Computed values

Within PBEsol, tetragonal N2OTi2Zr in I4mm, No. 107 ((100) in-plane biaxial strain of +1%) is found to have a near-Fermi-level density of states (DOS, window half-width ≈ 0.2 eV) of 0.522 states/eV per atom, an energy relative to the unstrained structure of 2.622 meV per atom and an average in-plane stress (tensile positive) of 4.012 GPa.
Within vdW-DF2, shandite Ni3Pb2S2 ((0001) in-plane biaxial strain of +2%) is found to have an energy relative to the unstrained structure of 3.174 meV per atom and an average in-plane stress (tensile positive) of 1.418 GPa.
rhombohedral CoOPdS in R3m, No. 160 ((11-20) in-plane biaxial strain of -2%) was studied in PBEsol (remark: doubtful), where its near-Fermi-level density of states (DOS, window half-width ≈ 0.2 eV) equals 0.357 states/eV per atom.
monoclinic Cd3Se2SnTe2 in C2/m, No. 12 was studied in PBEsol, where its cell volume per atom equals 26 A^3/atom.
Within vdW-DF-cx, monoclinic AlCu2InO4 in C2/m, No. 12 (+3% shear, axes [001] and [010]) is found to have a calculated band gap Eg of 0.9 eV.
trigonal MgSe3Te3Zn5 in P3m1, No. 156 (+3.38% shear, axes [11-20] and [0001]) was studied in PBE+U (remark: doubtful: the differences between the cells may be largely numerical noise or rounding), where its harmonic average of the effective mass of holes over crystal directions equals 0.276 m0.
Within PBEsol, cubic In4P3Sb in P-43m, No. 215 is found to have a Vickers hardness (empirical model) of 4.150 GPa, a longitudinal acoustic velocity (polycrystalline average) of 4.330 km/s, a transverse elastic wave velocity in the polycrystal of 2.323 km/s and a Debye temperature (elastic) of 256.0 K.
Within MACE-MPA-0 (machine-learned potential), monoclinic Co3Ni2Si10 in C2/m, No. 12 is found to have a cell volume per atom of 13 A^3/atom.
Within rev-vdW-DF2, hexagonal PbS2Zn in P-6m2, No. 187 is found to have a cell volume per atom of 28 A^3/atom.
Within r2SCAN+SOC, cubic Al2IrLi in Fm-3m, No. 225 is found to have a near-Fermi-level density of states (DOS, window half-width ≈ 0.2 eV) of 0.375 states/eV per atom and an avg. Fermi velocity vF of 7.506 10⁵ m/s.
orthorhombic MoSi6W2 in C222, No. 21 ((001) plane strained biaxially by +1.5%, remaining dimensions unchanged) was studied in MACE-MPA-0 (machine-learned potential) (remark: without LO-TO splitting), where its ω_max(Γ) equals 409 cm-1.
Within PBEsol, CuAu-ordered CuInS2 in P-4m2, No. 115 (uniaxial [100] strain of +1%) is found to have an energy relative to the unstrained structure of 0.455 meV per atom and a uniaxial stress σ (positive in tension) of 0.787 GPa.
Within PBEsol, InGa2AlP4 in P-4m2 (+4.5% uniaxial strain along [001]) is found to have a cell parameter a of 3.868 Å, a unit-cell edge length c of 11.65 Å, a density of 3.861 g/cm³, a nearest-neighbor distance averaged over all atoms of 2.401 Å, a minimum distance from Ga to its nearest neighbors of 2.376 Å and a longest Ga–neighbour distance in the first coordination sphere of 2.389 Å.
Within PET-OMat-S (machine-learned potential), trigonal CdMn3Te4 in P-3m1, No. 164 (remark: not the ground state) is found to have a formation energy of -0.1 eV per atom.
tetragonal N2NbZr in P4/mmm, No. 123 ((110) in-plane biaxial strain of -1.2%) was studied in PBE, where its (110) out-of-plane strain equals 0.616 %.
Within HSE06@PBE, orthorhombic Ge2N4Sn in Imma, No. 74 ((001) plane strained biaxially by +1.5%, remaining dimensions unchanged) is found to have a calculated direct gap Eg,dir of 1.179 eV.
Within EAM (force field), orthorhombic Al3Ta in Cmmm, No. 65 (remark: doubtful: it relaxed to a cell whose proportions differ from the given one's by over 8%) is found to have a cell volume per atom of 17 A^3/atom. Experimentally, Al3Ta (I4/mmm) has a volume of 15.75 Å³/atom (293 K, diffraction).
zinc-blende CSi ((111) plane strained biaxially by +3%, remaining dimensions unchanged) was studied in PBEsol, where its nearest-neighbor distance averaged over all atoms equals 1.899 Å, its minimum distance from C to its nearest neighbors equals 1.899 Å and its longest C–neighbour distance in the first coordination sphere equals 1.933 Å.
orthorhombic F2Mg in Imma, No. 74 (starting from the Imma phase) was studied in PBE, where its softest optical mode frequency at q = 0 (negative if unstable) equals 42.88 cm-1 and its average high-frequency dielectric constant equals 1.588. As measured, F2Mg (rutile, P42/mnm) has an electronic permittivity of 1.9.
Within PBE+D3, fluorite CdF2 in Fm-3m, No. 225 ((111) in-plane biaxial strain of +0.8%) is found to have a cell volume per atom of 14 A^3/atom. In experiments on unstrained CdF2 (Fm-3m), the volume is 13.03 Å³/atom (diffraction).
Within PBEsol, AuZnP3 in C2/m is found to have a cell volume per atom of 18 A^3/atom.
Within MACE-MPA-0 (machine-learned potential), monoclinic GeHf2N4 in Pm, No. 6 is found to have a formation energy of -1.0 eV per atom.
Within MEAM (force field), Ni3Al4 in C2/m (+1% uniaxial strain along [010]) (remark: doubtful: it relaxed to a cell whose proportions differ from the given one's by over 8%) is found to have a cell volume per atom of 14 A^3/atom.
Within Buckingham (force field), anatase TiO2 in I41/amd (+2% biaxial strain in the (001) plane) is found to have a softest optical mode frequency at q = 0 (negative if unstable) of 228.2 cm-1.
A 2D form of CuO2Sn was studied in PBE, where its work function Φ equals 5.1 eV.
rhombohedral GaIn2O6Sc in R3, No. 146 ((0001) in-plane biaxial strain of -1.2%) was studied in PBE, where its cell parameter a equals 5.317 Å, its unit-cell edge length c equals 14.56 Å, its density equals 6.152 g/cm³, its nearest-neighbor distance averaged over all atoms equals 2.037 Å, its minimum distance from Ga to its nearest neighbors equals 1.974 Å and its longest Ga–neighbour distance in the first coordination sphere equals 2.114 Å.
Within PBE+D3(BJ), Mo4S5Se3 in Pm is found to have a cell volume per atom of 18 A^3/atom.
Within PBE+U, hexagonal Cd4EuZn in P-62m, No. 189 is found to have a net magnetization of 1.2 μB per atom.
Within PBE+U, orthorhombic CuEuP2 in Pnma, No. 62 is found to have a cell volume per atom of 19 A^3/atom.
Within AM05, monoclinic Hf5N8Ti3 in C2/m, No. 12 (remark: doubtful: it includes the strain energy of another functional's geometry) is found to have a formation energy of -2.0 eV per atom.
Sr2BiNbSe6 in P4/mmm was studied in PBE, where its formation energy equals -0.8 eV per atom.
trigonal Sb4SeTe in P-3m1, No. 164 (under uniaxial strain of +2.25% in the [0001] direction, other dimensions fixed) was studied in PBEsol, where its nearest-neighbor distance averaged over all atoms equals 2.936 Å, its minimum distance from Se to its nearest neighbors equals 2.918 Å and its longest Se–neighbour distance in the first coordination sphere equals 3.200 Å.